Simulation summary

We ran HSE on Ta₂Cr (I4/mmm, tetragonal) (uniaxial strain ε = +0.5% along [110]) and found that its mean atomic volume is 16 Å^3/atom.
We ran GGA-PBEsol on Ca3HfSnO7 (I4mm) and found that its mean atomic volume is 14 Å^3/atom.
When Cu₂HgSiS₄ (I4̄2m, tetragonal) (under 4 GPa) is calculated with OFR2, the mean atomic volume is 18 Å^3/atom.
When NaLuAg2Cl6 (R3) (at 6 GPa) is calculated with HSE, the mean atomic volume is 22 Å^3/atom.
We ran r²SCAN on Y₃SiN (Cmcm, orthorhombic) and found that its mean atomic volume is 21 Å^3/atom.
We ran BEEF-vdW on Ag₅CoAl₄ (P4/mmm, tetragonal) and found that its mean atomic volume is 17 Å^3/atom.
We ran MACE-MPA-0 (machine-learned potential) on Cu₂ZnSi₂ (C2/m, monoclinic) (+2% equibiaxial strain in (001)) and found that its mean atomic volume is 15 Å^3/atom.
We ran rev-vdW-DF2 on AuCl₃ (P2₁/c, monoclinic) (under 4 GPa) and found that its mean atomic volume is 22 Å^3/atom. Experiment gives AuCl3 (P21/c) at ambient pressure a volume of 26.81 Å³/atom (diffraction).
When Cd₄ZnSTe₄ (Cm, monoclinic) is calculated with vdW-DF, the mean atomic volume is 35 Å^3/atom.
We ran SevenNet-0 (machine-learned potential) on Y₉ZnGa₂ (Cmmm, orthorhombic) and found that its mean atomic volume is 28 Å^3/atom.
When Zn5STe4 (I-4) is calculated with Stillinger-Weber (force field), the mean atomic volume is 26 Å^3/atom.
When NaLiBeGeSe4 (I-4) is calculated with revTPSS, the mean atomic volume is 23 Å^3/atom.
We ran HSE on PdCo2Sn4 (C2/m) and found that its mean atomic volume is 18 Å^3/atom.
When Sr₂NiSi₃ (P6̄2m, hexagonal) is calculated with PET-OMat-S (machine-learned potential), the mean atomic volume is 22 Å^3/atom.
When MgCd₂Zn₂O₅ (P1, triclinic) (P1-ordered) is calculated with HSE, the mean atomic volume is 14 Å^3/atom.
We ran r2SCAN+D3(BJ) on CSe₂ (Pbcn, orthorhombic) (under 2 GPa) and found that its mean atomic volume is 25 Å^3/atom.
We ran PET-OMat-S (machine-learned potential) on Zr2V2SiGe (I4mm) and found that its mean atomic volume is 17 Å^3/atom.
We ran r2SCAN+rVV10 on WAlS₄ (Cmmm, orthorhombic) and found that its mean atomic volume is 19 Å^3/atom.
When Mg3HfTi2Ag6 (Cmmm) (-1% uniaxial strain along [100]) is calculated with GGA-PBEsol, the mean atomic volume is 17 Å^3/atom.
When ordered Hf₀.₅Zr₀.₅O₂ (P4̄m2, tetragonal) is calculated with PET-OMat-S (machine-learned potential), the mean atomic volume is 11 Å^3/atom.
We ran GGA-PBEsol on BaMg₂As₂O₈ (R3̄, rhombohedral) and found that its mean atomic volume is 13 Å^3/atom.
We ran r²SCAN on V₅Mn₆Si (Cmmm, orthorhombic) (remark: doubtful) and found that its mean atomic volume is 13 Å^3/atom.
When WZrSe4 (Cmm2) is calculated with r2SCAN+rVV10, the mean atomic volume is 23 Å^3/atom.
When ScAgZn2 (Fm-3m) is calculated with DFT-LDA, the mean atomic volume is 15 Å^3/atom.
We ran MACE-MPA-0 (machine-learned potential) on Ti2Cu3 (P4/nmm) (+1.2% biaxial strain in the (001) plane) and found that its mean atomic volume is 14 Å^3/atom. Experimentally, unstrained Ti2Cu3 (P4/nmm) has a volume of 13.67 Å³/atom (diffraction).
We ran rev-vdW-DF2 on ZrP2O6F2 (P-3m1) and found that its mean atomic volume is 14 Å^3/atom.
When V2CrRuN4 (P3m1) (-2.4% uniaxial strain along [1-100]) is calculated with r²SCAN, the mean atomic volume is 9 Å^3/atom.
We ran PET-OMAD-S (machine-learned potential) on V₃Co₇ (C2/m, monoclinic) (+1% equibiaxial strain in (100)) and found that its mean atomic volume is 11 Å^3/atom.
When Pd₂CuGe (Fm3̄m, cubic) is calculated with BEEF-vdW, the mean atomic volume is 15 Å^3/atom.
We ran PET-OMAD-S (machine-learned potential) on Pd₂AuAl (P4/mmm, tetragonal) and found that its mean atomic volume is 15 Å^3/atom.
When Sc₃CuAu (P2/m, monoclinic) is calculated with r²SCAN, the mean atomic volume is 21 Å^3/atom.
When CsScS₂ (P6₃/mmc, hexagonal) is calculated with GGA-PBEsol, the mean atomic volume is 25 Å^3/atom.